| Formula | Space group | System | lab value | Method | Remark | Result |
|---|---|---|---|---|---|---|
| Na4CuTl3 | P-4m2, tetragonal | - | - | PET-OMAD-S (machine-learned potential) | - | E_f -0.01 eV atom⁻¹ |
| Ge9Si2C5 | Pm | - | - | PET-MAD-S 1.6 (machine-learned potential) | - | wavenumber of the lowest-lying optical phonon at the Brillouin zone centre (negative if imaginary) 49.43 cm⁻¹ |
| SnPtCo2O4 | C2/m | +0.8% biaxial strain in the (001) plane | - | PBEsol | - | density of states within about 0.2 eV of the Fermi energy 0.263 states/eV per atom; mean in-plane normal stress in the tension-positive convention 2.882 GPa |
| InGa4As5 | R3m, rhombohedral | - | - | PBE | - | lattice parameter a 4.127 Å; lattice parameter c 50.67 Å; density 5.120 g/cm³; nearest-neighbor distance averaged over all atoms 2.503 Å |
| SrGa2 | P6/mmm | - | - | TPSS | - | density of states within about 0.2 eV of the Fermi energy 0.450 states/eV per atom; mean carrier speed at the Fermi energy 5.391 10⁵ m/s |
| Sb2GaP2As | Imm2, orthorhombic | - | - | PBEsol | - | wavenumber of the lowest-lying optical phonon at the Brillouin zone centre (negative if imaginary) 48.12 cm⁻¹ |
| VWN2 | Pmm2 | +2.4% biaxial strain in the (001) plane, other dimensions held | - | TPSS | - | density of states within about 0.2 eV of the Fermi energy 0.503 states/eV per atom |
| FePb2TaO6 | Fm-3m, cubic | +2% (111) biaxial strain | - | PBEsol | - | V/N 13.0 Å3/atom |
| Ta2NbCo9 | P4/mmm | -1.5% uniaxial strain along [110] | - | PBE | - | density of states within about 0.4 eV of the Fermi energy 1.066 states/eV per atom; E_strained − E_unstrained 3.394 meV per atom; applied uniaxial stress (σ > 0 for tension) -5.921 GPa |
| SiO2 | Fddd | +1.2% uniaxial strain along [001] | - | SevenNet-l3i5 (machine-learned potential) | - | E_strained − E_unstrained 0.552 meV per atom; applied uniaxial stress (σ > 0 for tension) 1.097 GPa |
| Sc3InN4 | C2/m | - | - | PBE | - | orientationally averaged effective hole mass (harmonic average) 0.510 m0 |
| NbC | F-43m, cubic | - | NbC (Fm-3m): Young's modulus = 580 GPa; NbC (cubic, Fm-3m): shear modulus = 200 GPa (293 K) | PET-OMAD-S (machine-learned potential) | - | arithmetic mean of the Voigt and Reuss shear moduli 55.37 GPa; Hill-averaged Young's modulus 152.5 GPa; C11 258.4 GPa; C12 180.2 GPa; C44 69.91 GPa |
| 3R-MoS2 | R3m | +1.5% shear strain between [0001] and [11-20] | unstrained MoS2 (2H, P63/mmc): hole mass = 0.8 m_e (in the basal plane, 20 K, ARPES) | GLLB-SC | - | orientationally averaged effective hole mass (harmonic average) 0.703 m0 |
| Mg6CdZnSe8 | Cmmm, orthorhombic | - | - | MACE-MPA-0 (machine-learned potential) | - | arithmetic mean of the Voigt and Reuss shear moduli 37.99 GPa; Hill-averaged Young's modulus 94.71 GPa; νH 0.246; longitudinal sound velocity vl (polycrystalline) 4.895 km s⁻¹; polycrystalline transverse sound velocity 2.839 km s⁻¹; elastic Debye temperature θD 339.8 K |
| MoN | I4/mmm | - | - | optB88-vdW | - | density of states within about 0.2 eV of the Fermi energy 0.455 states/eV per atom; mean carrier speed at the Fermi energy 4.910 10⁵ m/s |
| MgCdS2 | P4/mmm, tetragonal | - | - | PBE | without LO-TO splitting | ω_max(Γ) 262 cm⁻¹ |